r²SCANh gives AgAlSe2 (silver aluminum selenide) [Ibam] a theoretical band gap of 2.59 eV. Experimentally, AgAlSe2 (I-42d) has a band gap of 2.55 eV.

HSE06 gives In4GaAs4Sb [R3m] a theoretical band gap of 0.31 eV.

HSE06 gives the Fe-Pt-Ni compound FePt2Ni [P4/mmm] (+1.5% (001) biaxial strain, out-of-plane dimension fixed) a theoretical band gap of 0.00 eV.

HSE06+D3(BJ) gives C4S6 [P21/c] (pressure: 3 GPa) a theoretical band gap of 1.86 eV.

HSE06 gives Ga4Na4As3P [P1] a theoretical band gap of 0.77 eV.

HSE06 gives TaSn2Al3Ca3O14 [P321] a theoretical band gap of 4.83 eV.

HSE06 predicts that 2H-CrCuO2 (under biaxial strain of +1.5% in the (0001) plane) has a theoretical band gap of 3.04 eV. As measured, unstrained CrCuO2 (R-3m) has a band gap of 3.2 eV.

HSE06 predicts that CsRbMgH4 (cesium rubidium magnesium hydride) [Cmcm] has a theoretical band gap of 4.07 eV.

mBEEF predicts that SnAl4SiTe2 [I-4] (in the Al4SnSiSe2 lattice) has a theoretical band gap of 1.14 eV.

PBEsol predicts that Sr2LaTaO6 (strontium lanthanum tantalum oxide) [C2/m] has a theoretical band gap of 3.57 eV.

PBEsol predicts that Mo3NbCN3 [P3m1] (+2.4% (0001) biaxial strain, out-of-plane dimension fixed) has a theoretical band gap of 0.00 eV.

AM05 gives the V-Pb compound VPb2 [P6222] (remark: not the ground state) a theoretical band gap of 0.00 eV.

HSE06 predicts that HfRuGe [P-6m2] has a theoretical band gap of 0.00 eV.

revPBE0 predicts that In7P4As3 [R3m] (R3m-ordered, unlike-pair fraction 29%) has a theoretical band gap of 1.52 eV.

r²SCAN0+SOC gives NaAg3ZrSe2S2 [Cmm2] a theoretical band gap of 3.06 eV.

BEEF-vdW predicts that the Nb-Ni compound Nb2Ni7 [C2/m] (+4.5% [100]/[010] shear strain) has a theoretical band gap of 0.00 eV.

HSEsol gives ScGe3S6H3 [R3m] a theoretical band gap of 2.06 eV.

OFR2 gives C18H10Cl2O2S2 [P-1] (at 4.5 GPa) a theoretical band gap of 1.17 eV. Measurements on C18H10Cl2O2S2 (P-1) at ambient pressure find an optical gap of 2.08 eV (295 K, optical spectroscopy).

GAM predicts that Cd2Si2PAs3 [Cm] (P1-ordered, unlike-pair fraction 50%) has a theoretical band gap of 0.00 eV.

MS1 gives CuO (copper oxide) [R3m] (under biaxial strain of +2.4% in the (0001) plane) a theoretical band gap of 0.00 eV.

r²SCAN+rVV10 predicts that TiMnTe4 [C2/m] (at 6 GPa) has a theoretical band gap of 0.00 eV.

AK13 gives C4H3OsO4P [Cc] a theoretical band gap of 3.37 eV.

optB88-vdW predicts that Nb2CSe2 [R-3m] (under biaxial strain of +2% in the (0001) plane) has a theoretical band gap of 0.00 eV.

HSE06 gives Y2S3 (yttrium sulfide) [P21/m] (in the Bi2S3 lattice) a theoretical band gap of 2.92 eV. As measured, unstrained Y2S3 (monoclinic, P21/m) has a band gap of 2.58 eV.